Computed values

Within PBEsol+DMFT, MnPt5 (Cmmm) is found to have a max. long-lived d moment (PM state) of 3.982 μB and a highest instantaneous on-site magnetic moment of the d electrons of 4.083 μB. Al1 Fe3 Ga2 Ni3 Ta3 (Imm2) was studied in DFT-PBEsol, where its formation energy from the elements equals -0.3 eV/atom. Y4RuNi (I422) was studied in r2SCAN+rVV10, where its electronic DOS in a window of about ±0.4 eV centered on the Fermi energy equals 1.044 states/eV per atom. Within r2SCAN-L, TaVN (P31m) is found to have a mean atomic volume of 12 Å³ per atom. Within hybrid DFT (HSE06), BeZn3Se4 (R3m) is found to have a calculated minimum direct band gap of 2.758 eV. Cd7 Sn1 (Fm-3m) was studied in rVV10, where its formation energy from the elements equals 0.0 eV/atom. Within DD-r2SCANH, B1 Ba3 O3 P1 (P6₃/mmc) is found to have a calculated energy gap of 3.0 eV. Au2 Cs1 F8 Li1 (Imm2) was studied in DFT-PBEsol, where its directionally averaged hole effective mass (harmonic mean) equals 2.452 mₑ. Mn3PtP (P-4m2) was studied in SevenNet-0 (machine-learned potential) (remark: doubtful: it relaxed to a cell whose proportions differ from the given one's by over 8%), where its mean atomic volume equals 15 Å³ per atom. V2WMo (Fm-3m) was studied in PET-MAD-S 1.6 (machine-learned potential), where its lowest optical phonon frequency at Γ (imaginary shown as negative) equals 176.2 cm^-1. Within hybrid DFT (HSE06), La3 O1 Y1 (Pm-3m) (pressure: 2 GPa) is found to have a calculated energy gap of 0.0 eV. Experiment gives CaO (Fm-3m) a volume of 13.97 Å³/atom (293 K, diffraction). Within AFQMC, zinc blende calcium oxide is found to have a mean atomic volume of 18 Å³ per atom. Cd3ZnS3Te (Pm) (+0.5% biaxial strain in the (010) plane) was studied in DD-r2SCANH, where its calculated energy gap equals 2.1 eV. Within SCAN, Al6 Co1 Ir2 Nb1 Ti2 (Amm2) (remark: doubtful: it includes the strain energy of another functional's geometry) is found to have a formation energy from the elements of -0.7 eV/atom. Within SOGGA, γ′-TiCo₃ (ε_biax = +1.5% in the (001) plane) (remark: without LO-TO splitting) is found to have a maximum zone-center phonon frequency (no LO-TO splitting) of 299 cm^-1. Within PET-OMAD-S (machine-learned potential), B2 TiRu (strained +2.25% in shear between [001] and [110]) (remark: without LO-TO splitting) is found to have a maximum zone-center phonon frequency (no LO-TO splitting) of 221 cm^-1. CsRbHg2Bi2 (P4mm) was studied in MACE-MPA-0 (machine-learned potential), where its C44 equals 4.15 GPa, its isotropic Poisson ratio (VRH) equals 0.302, its longitudinal sound velocity v_l (polycrystalline) equals 1.745 km/s, its S-wave velocity of the polycrystalline material equals 0.929 km/s and its elastic-constant Debye temperature T_D equals 89.74 K. Within optB88-vdW, PbSn2SSe2 (P-3m1) (remark: doubtful: so small a gap may close between the k-points) is found to have a calculated energy gap of 0.0 eV. Mg2 Pb1 Sb4 Si1 (I-4) (ε_biax = +0.8% in the (001) plane) was studied in PET-MAD-S 1.6+D3(BJ) (machine-learned potential) (remark: without LO-TO splitting), where its maximum zone-center phonon frequency (no LO-TO splitting) equals 330 cm^-1. β-hafnium molybdate (uniaxially strained by +3% along [100], zero transverse strain) was studied in DFT (r2SCAN), where its strain energy equals 7.014 meV atom⁻¹ and its uniaxial stress σ (positive in tension) equals 5.638 GPa. Within DFT (r2SCAN), Cl6 K3 Sc1 (R-3) is found to have a calculated energy gap of 4.7 eV. F1 K2 O2 Rh1 (P-3m1) was studied in SOGGA11, where its static dielectric constant ε_0 equals 12. Within SevenNet-0 (machine-learned potential), SrMnGe (P4/nmm) is found to have a formation energy from the elements of -0.3 eV/atom. Ag1 F4 Mg1 (P2₁/c) was studied in DFT-PBEsol (remark: without LO-TO splitting), where its maximum zone-center phonon frequency (no LO-TO splitting) equals 475 cm^-1. Within MACE-MPA-0+D3(BJ) (machine-learned potential), Zn5S2SeTe2 (R3m) (+1.5% uniaxial strain along [1-100], other dimensions held) (remark: without LO-TO splitting) is found to have a maximum zone-center phonon frequency (no LO-TO splitting) of 306 cm^-1. S6 Sn1 Ti1 Zr1 (Cm) was studied in rVV10 (remark: without LO-TO splitting), where its maximum zone-center phonon frequency (no LO-TO splitting) equals 343 cm^-1. Within PBEsol+D3, CsRbH2Br4 (I422) is found to have a mean atomic volume of 31 Å³ per atom. As1 Hg3 P3 Sb2 (P31m) was studied in r2SCAN+D3(BJ), where its mean atomic volume equals 28 Å³ per atom. Al2 In1 (C2/m) was studied in DFT-PBEsol, where its incompressibility equals 59 GPa. BaCaIr2Ge6 (Amm2) (at 6 GPa) was studied in MACE-MPA-0 (machine-learned potential), where its lowest optical phonon frequency at Γ (imaginary shown as negative) equals 79.25 cm^-1. Within DFT (r2SCAN), Al6 As4 Ga1 N3 (C2/m) is found to have an electronic DOS in a window of about ±0.4 eV centered on the Fermi energy of 0.154 states/eV per atom. Mn1 P1 Zn1 (P4/nmm) was studied in PBEsol+DMFT, where its max. long-lived d moment (PM state) equals 1.931 μB and its highest instantaneous on-site magnetic moment of the d electrons equals 2.580 μB.